First-principles data

compound, symmetry, case, theory, atomic volume [Å³ per atom], measured
V5Pt, "Cmmm, orthorhombic", -, PBEsol, 13.2, -
NbSi2, "Cmcm, orthorhombic", -, r2SCAN, 15.0, NbSi2 (P6222): volume = 14.60 Å³/atom (diffraction)
Hf2ZrIn3, "Cmmm, orthorhombic", -, OFR2, 21.0, -
Ir7Cu, Fm-3m, -, WC, 13.9, -
Cu2VS4, P-42m, +0.8% biaxial strain in the (001) plane, rVV10, 21.2, -
Ti4RuAlC2, P-6m2, -, HSE06, 13.0, -
Ag2CdGeTe2Se2, C2, -, r2SCAN, 29.2, -
Ca2SrO3, "P-3m1, trigonal", -, PET-OMAD-S (machine-learned potential), 14.6, -
ScBiOS2, "Ima2, orthorhombic", -, SevenNet-0 (machine-learned potential), 19.2, -
ordered Zr0.5Hf0.5Ru, "P4/mmm, tetragonal", -, optB86b-vdW, 16.9, -
Ga4AlN2Sb3, R3m, -, HISS, 20.9, -
ordered CdS0.75Te0.25, "Cm, monoclinic", -, LDA, 26.5, -
Si5C, "I-4m2, tetragonal", pressure: 10 GPa, PBEsol, 15.2, -
IrPtCu2Al4, P3m1, -, HISS+SOC, 14.5, -
RuAl, "P4/mmm, tetragonal", -, PET-OMAD-S (machine-learned potential), 13.2, RuAl (Pm-3m): volume = 13.39 Å³/atom (diffraction)
Zr2Ni2AlSb, "I-42d, tetragonal", -, r2SCAN, 18.2, -
B20 PtAl, -, under biaxial strain of +1.6% in the (111) plane, EAM (force field), 15.4, -
Ba2TiTaO6, Fm-3m, -, LDA, 12.7, -
Cu3Au-type VIr3, -, -, PBEsol, 13.7, volume = 13.83 Å³/atom (diffraction)
SnMoS4, "Cm, monoclinic", under biaxial strain of +1.5% in the (100) plane, rVV10, 21.8, -
Ti4CuAgAl6, C2/m, -, HSE06, 15.6, -
ScIrPtSn, "I-4m2, tetragonal", -, PBEsol, 16.6, -
Tl3VO4, "Imm2, orthorhombic", "ε_[100] = +0.75%, uniaxial", PBEsol, 19.2, -
NaLiAl2O4, R-3m, 1 + 1 superlattice, r2SCAN+D4, 8.6, -